Computed values

Task: estimate the HSE06 result for CdBe₄Te₅ (cadmium beryllium telluride) in I4̄.
Answer: calculated smallest valence-to-conduction band separation at the same k-point 3.32 eV

Task: estimate the HSE06 result for Ag₂CdSiSeS₃ in Pmn2₁.
Answer: calculated smallest valence-to-conduction band separation at the same k-point 1.90 eV

Q: What does HSE06 give for Zn₂GaO₂N in P6₃mc?
A: The calculated smallest valence-to-conduction band separation at the same k-point is 2.50 eV and the calculated E_g^SOC is 2.49 eV.

Q: What does HSE06 give for Bi₄Si₃O₁₂ (bismuth orthosilicate) in I4̄3d?
A: The calculated smallest valence-to-conduction band separation at the same k-point is 5.40 eV and the calculated E_g^SOC is 4.73 eV.
Experiment gives it an optical gap of 4.35 eV (single crystal, transmission cut-off wavelength).

Q: What does r2SCANh give for HfVO₄ (hafnium vanadium oxide) in P2/c?
A: The calculated smallest valence-to-conduction band separation at the same k-point is 2.16 eV, the mass density is 7.97 g/cm^3 and the formation energy ΔE_cp relative to the most competing phases is 9 meV/atom.

Task: estimate the HSE06 result for Y₂Ge₂O₇ (yttrium digermanate) in P4₃2₁2.
Answer: calculated smallest valence-to-conduction band separation at the same k-point 5.87 eV, calculated E_g^SOC 5.86 eV, mass density 5.02 g/cm^3 and formation energy ΔE_cp relative to the most competing phases -42 meV/atom

Q: What does HSE06 give for LiCaSb (lithium calcium antimonide) in F4̄3m?
A: The calculated smallest valence-to-conduction band separation at the same k-point is 1.98 eV and the calculated E_g^SOC is 1.05 eV.

Task: estimate the r2SCAN+rVV10 result for Li2HgSnSe4 in I-42m.
Answer: calculated smallest valence-to-conduction band separation at the same k-point 1.26 eV and calculated E_g^SOC 1.15 eV
Experimentally, Li2HgSnSe4 (Pmn21) has a band gap of 1.93 eV (single crystal).